{"formula": "monoclinic RuReSiP", "sg": "P21", "xc": "r²SCAN", "bulk modulus [GPa]": 207}
{"formula": "rhombohedral BiTl3S3", "sg": "R3m", "xc": "r²SCAN+rVV10", "bulk modulus [GPa]": 25}
{"formula": "monoclinic MgMnO4H2", "sg": "P21/c", "xc": "r²SCAN+rVV10", "bulk modulus [GPa]": 169}
{"formula": "cubic InAu4Y", "sg": "F-43m", "xc": "GGA-PBE", "bulk modulus [GPa]": 106}
{"formula": "tetragonal SnSrTl2Te4", "sg": "I-42m", "xc": "r²SCAN+rVV10", "bulk modulus [GPa]": 24}
{"formula": "Ni2Be3B2", "sg": "C2/c", "xc": "GGA-PBE", "bulk modulus [GPa]": 190}
{"formula": "Pd2Sb", "sg": "Cmc21", "xc": "r²SCAN", "bulk modulus [GPa]": 138}
{"formula": "corundum-type Ti2O3", "sg": "R-3c", "observed": "bulk modulus 206 GPa (powder, synchrotron X-ray diffraction in a diamond anvil cell)", "xc": "GGA-PBE", "bulk modulus [GPa]": 213}
{"formula": "VRe4B3", "sg": "I4/mcm", "xc": "r²SCAN", "bulk modulus [GPa]": 368}
{"formula": "tetragonal NaH4F5", "sg": "I41/a", "xc": "GGA-PBE", "bulk modulus [GPa]": 17}
{"formula": "LiCaSn", "sg": "P-6m2", "xc": "r²SCAN", "bulk modulus [GPa]": 35}
{"formula": "RbUO3Cl", "sg": "P21/m", "xc": "r²SCAN+rVV10", "bulk modulus [GPa]": 31}
{"formula": "NbSb2", "sg": "C2/m", "xc": "GGA-PBE", "bulk modulus [GPa]": 96}
{"formula": "Ti3Te", "sg": "Pm-3n", "case": "no spin", "xc": "r²SCAN", "bulk modulus [GPa]": 125}
{"formula": "tetragonal Ir4SrKSi4", "sg": "P4/mmm", "xc": "r²SCAN", "bulk modulus [GPa]": 61}
{"formula": "Ti2OsIr", "sg": "Fm-3m", "case": "no spin", "xc": "r²SCAN", "bulk modulus [GPa]": 251}
{"formula": "MgCd2S3", "sg": "Imm2", "xc": "r²SCAN+rVV10", "bulk modulus [GPa]": 62}
{"formula": "orthorhombic CoZn2O4", "sg": "Imma", "xc": "GGA-PBE", "bulk modulus [GPa]": 160}
{"formula": "cubic LiCs2SbBr6", "sg": "Fm-3m", "xc": "r²SCAN+rVV10", "bulk modulus [GPa]": 22}
{"formula": "hexagonal MoH2", "sg": "P63mc", "xc": "r²SCAN", "bulk modulus [GPa]": 208}
{"formula": "orthorhombic Be2CoB2", "sg": "Immm", "xc": "r²SCAN", "bulk modulus [GPa]": 206}
{"formula": "AlSbO3", "sg": "P-31c", "xc": "r²SCAN+rVV10", "bulk modulus [GPa]": 49}
{"formula": "tetragonal Co2SrGe2", "sg": "I4/mmm", "xc": "r²SCAN", "bulk modulus [GPa]": 81}
{"formula": "rhombohedral BiB3O6", "sg": "R3", "observed": "BiB3O6 (C2): bulk modulus 38 GPa (high-pressure powder XRD)", "xc": "r²SCAN", "bulk modulus [GPa]": 160}
{"formula": "monoclinic HgK2Br4", "sg": "P21", "xc": "r²SCAN+rVV10", "bulk modulus [GPa]": 13}
{"formula": "orthorhombic CuAgTl2Te2", "sg": "Pmn21", "xc": "r²SCAN+rVV10", "bulk modulus [GPa]": 46}
{"formula": "orthorhombic CoRe6B2", "sg": "Pbcn", "xc": "r²SCAN", "bulk modulus [GPa]": 388}
{"formula": "cubic CdAu3", "sg": "Pm-3m", "xc": "r²SCAN", "bulk modulus [GPa]": 132}
{"formula": "tetragonal VCoAsO6", "sg": "P42nm", "xc": "GGA-PBE", "bulk modulus [GPa]": 214}
{"formula": "TiAuGa", "sg": "P63/mmc", "xc": "r²SCAN", "bulk modulus [GPa]": 133}
{"formula": "KNaCu2O4", "sg": "P2/m", "xc": "r²SCAN+rVV10", "bulk modulus [GPa]": 70}
{"formula": "hexagonal CuLi2P", "sg": "P63/mmc", "xc": "r²SCAN", "bulk modulus [GPa]": 65}